Q: What does SevenNet-0 (machine-learned potential) give for hexagonal Sc3RhPd2Ga3 (P-62m)?
A: The shear modulus (Hill average) is 25.18 GPa, the Young's modulus (Hill average) is 70.36 GPa, the elastic constant C11 is 159.8 GPa, the elastic constant C12 is 112.2 GPa, the elastic constant C13 is 100.5 GPa and the elastic constant C33 is 113.1 GPa.

Task: estimate the r²SCAN result for a Mn_In center in rhombohedral InGaZnO4 (R3m) (site fraction 1/7).
Answer: lattice constant a 3.290 Å, lattice constant c 25.73 Å, mean distance from the doped site to its 6 nearest neighbours 2.073 Å and change in volume per atom -1.108 %

Q: What does DFT-LDA give for the (11-20) facet of rhombohedral Sn2Si7C (R3m) (7.7-Å-thick slab)?
A: The work function is 4.6 eV.

Task: estimate the GGA-PBEsol result for the (110) facet of tetragonal CoAgCu4 (P4mm) (5.5-Å-thick slab).
Answer: net moment 0.3 μB per atom

Q: What does HSE give for tetragonal Cu2GaAsSe4 (I-42m)?
A: The theoretical smallest direct gap is 1.099 eV and the hole mass (harmonic mean over directions) is 0.475 m_e.

Q: What does HSE12 give for a P_Mo center in ε-MoO3 (6.25% P doping) (remark: doubtful)?
A: The theoretical widest gap near the Fermi level is 2.927 eV.
In the lab, undoped MoO3 (orthorhombic alpha-MoO3, Pnma) shows a band gap of 3.2 eV.

Task: estimate the GGA-PBEsol result for monoclinic CoPdNi3 (Cm).
Answer: bulk modulus 222 GPa

Q: What does mBJ give for ZnTe (C222)?
A: The onset of strong absorption (10 per μm) is 2.719 eV, the reflectance at 589 nm is 31.73 %, the refractive index at 589 nm is 3.578, the extinction coefficient at 589 nm is 0.068, the refractive index at 193 nm is 1.339 and the extinction coefficient at 193 nm is 2.323.
In the lab, ZnTe (cubic, F-43m) shows a refractive index of 2.99 (at 633 nm).

Task: estimate the r²SCAN+SOC result for LaY2ScP4 (P2/m).
Answer: density of states within about 0.4 eV of the Fermi level 0.091 states/eV per atom

Task: estimate the HISS result for tetragonal TiMo8 (I4/mmm).
Answer: density of states within about 0.4 eV of the Fermi level 0.363 states/eV per atom

Task: estimate the PET-OMat-S (machine-learned potential) result for Zn substituting for In in InGa5Sb6 (P1) (1 in 4).
Answer: substitution energy 0.0 eV

Q: What does r²SCAN give for a Sb_P center (site 2 of 2) in orthorhombic GaBP2 (Pmc21) (site fraction 1/16)?
A: The lattice constant a is 3.495 Å, the lattice constant b is 6.228 Å, the lattice constant c is 5.878 Å, the mean distance from the doped site to its 2 nearest neighbours is 2.242 Å and the change in volume per atom is 2.488 %.

Q: What does TM give for the (010) facet of monoclinic Ga2AlB2As5 (Cm) (5.6-Å-thick slab) (remark: doubtful: it includes the strain energy of another functional's geometry)?
A: The surface energy is 0.9 J/m².

Q: What does GGA-PBEsol give for a V_Cu^{×} center in monoclinic Cu2ZnSnSeTe3 (Cm) (32 atoms per supercell, pure elements as reference)?
A: The defect formation energy is 0.3 eV.

Task: estimate the mBEEF result for a neutral C interstitial in NbIr2Rh (P4/mmm) (32-atom cell, from the pure elements) (remark: doubtful: it includes the strain energy of another functional's geometry).
Answer: defect formation energy 1.5 eV

Task: estimate the HSE result for a Se_O center (3-fold site) in cubic Ca4Al6O13 (I-43m) (site fraction 1/26).
Answer: theoretical widest gap near the Fermi level 4.612 eV and theoretical gap between filled and empty levels 4.612 eV